DFT results

DFT-PBEsol run on Cd1 O6 Ti2 Zn1 in R3, rhombohedral, superlattice with a 1 + 1 repeat (remark: doubtful) finished: electron effective mass = 2.30 electron masses
vdW-DF3-opt2 run on Ge1 Mo1 Si1 Ta1 Ti2 in Pm, monoclinic, superlattice with a 2 + 2 repeat finished: density of states within about 0.4 eV of the Fermi level = 0.708 states/eV per atom
rev-vdW-DF2 run on Cl2 Hf1 I4 Zr1 in Pm, monoclinic, superlattice with a 2 + 2 repeat (remark: doubtful) finished: density of states within about 0.4 eV of the Fermi level = 0.501 states/eV per atom
DFT-r2SCAN run on In2 S1 Se2 Te1 in Cm, monoclinic, superlattice with a 1 + 1 repeat finished: mean distance from S to its 4 nearest neighbours = 2.831 Å, mean distance from Te to its 4 nearest neighbours = 2.954 Å
TM run on TiCo2Al2 in R3m (remark: doubtful: it includes the strain energy of another functional's geometry) finished: formation energy = -0.14 eV per atom
DFT-PBEsol run on Al2SnBi2 in I4/mmm finished: formation energy = 0.17 eV per atom
r²SCAN+D4 run on GaSe, sheet, two layers, turned 180°, Se over a deeper Se finished: binding energy of the two layers = 0.222 J/m²
DFT-HSE06 run on Au1 C4 Cu1 Rb2 in P4/mmm, tetragonal, superlattice with a 3 + 3 repeat finished: median energy of the optical transitions = 6.353 eV
DFT-PBEsol run on Al1 Re2 V2 W1 in Imm2, orthorhombic, superlattice with a 1 + 1 repeat finished: volume = 14.6 Å³ per atom
DFT-HSE06 run on Co1 Mn1 Si1 in P6₃/mmc, hexagonal (remark: doubtful: it includes the strain energy of another functional's geometry) finished: formation energy = -0.17 eV per atom
DFT-r2SCAN run on Li2 O2 Sr1 in I4₁/amd, tetragonal finished: formation energy = -2.23 eV per atom
DFT-r2SCAN run on GdCu2 in Imma finished: volume = 17.9 Å³ per atom
DFT-HSE06 run on ordered Mg₀.₅Zn₀.₅O in P4/nmm, tetragonal, superlattice with a 2 + 2 repeat finished: volume = 9.6 Å³ per atom
DFT-r2SCAN run on TiSe in P-6m2 finished: density of states within about 0.4 eV of the Fermi level = 0.328 states/eV per atom
LAK run on CaRhO in P42/mmc finished: computed band gap = 0.00 eV
DFT-HSE06 run on PbSeS in P21212, 2 + 2 superlattice finished: volume = 30.2 Å³ per atom
DFT (LDA) run on Ti2TaNb in Pmm2, 1 + 1 superlattice finished: computed band gap = 0.00 eV
DFT-HSE06 run on Ni2 Sn3 in P3̄m1, trigonal finished: volume = 18.7 Å³ per atom
DFT-r2SCAN run on ordered Sn₀.₅Ge₀.₅O₂ in Cmmm, orthorhombic finished: hole mass (harmonic mean over directions) = 1.374 m_e
DFT-PBEsol run on Pd2Pt2NiCu3 in P4/mmm, 2 + 2 superlattice finished: shear modulus (Hill average) = 69.87 GPa, Young's modulus (Hill average) = 188.8 GPa, elastic constant C11 = 289.2 GPa, elastic constant C12 = 164.8 GPa, elastic constant C13 = 190.2 GPa, elastic constant C33 = 235.0 GPa
DFT (LDA) run on 3R-NbS2 in R3m finished: density of states within about 0.4 eV of the Fermi level = 0.706 states/eV per atom
DFT-HSE06 run on AgAlS2 in P3m1 finished: computed band gap = 2.84 eV; vs expt.: AgAlS2 (chalcopyrite, I-42d): band gap = 3.13 eV
PET-OMat-S (machine-learned potential) run on Cd2ZnHgS4 in Pm, 1 + 1 superlattice finished: bulk modulus = 55 GPa
DFT-r2SCAN run on wolframite-type MnMoO4 in P2/c finished: density = 5.284 g/cm³, mean distance to the nearest neighbour = 1.873 Å, lattice constant a = 4.757 Å, lattice constant b = 5.731 Å, lattice constant c = 4.954 Å, β of the conventional cell = 90.58 °; vs expt.: MnMoO4 (α, C2/m): density = 4.05 g/cm³ (297 K, pycnometry)
WC run on HfIr in P4/mmm finished: density of states within about 0.4 eV of the Fermi level = 0.724 states/eV per atom
DFT-HSE06 run on TiWMn in I4mm finished: formation energy = 0.36 eV per atom
DFT-PBEsol run on CuAu-ordered CuInS2 in P-4m2 finished: formation energy = -0.52 eV per atom; vs expt.: CuInS2 (I-42d): formation enthalpy = -221.7 kJ/mol
DFT-r2SCAN run on Ga2 Y1 Zn2 in P4/nmm, tetragonal finished: density of states within about 0.4 eV of the Fermi level = 0.236 states/eV per atom
DFT-r2SCAN run on D023 TiAl3 in I4/mmm finished: formation energy = -0.45 eV per atom; vs expt.: TiAl3 (γ, I4/mmm): formation enthalpy = -142.3 kJ/mol
mTASK run on C2 Cs1 N2 Rb1 in Pm, monoclinic, superlattice with a 1 + 1 repeat finished: onset of strong absorption (10 per μm) = 8.107 eV, reflectance at 589 nm = 3.713 %, refractive index at 589 nm = 1.477, extinction coefficient at 589 nm = 0.000, refractive index at 193 nm = 1.612, extinction coefficient at 193 nm = 0.000
PET-MAD-S 1.6 (machine-learned potential) run on Al1 B4 Ti1 in P6/mmm, hexagonal, superlattice with a 1 + 1 repeat finished: formation energy = -0.53 eV per atom
MACE-MPA-0 (machine-learned potential) run on MnCu4ZnIn2 in P4/mmm (remark: doubtful: it relaxed to a cell whose proportions differ from the given one's by over 8%) finished: bulk modulus = 104 GPa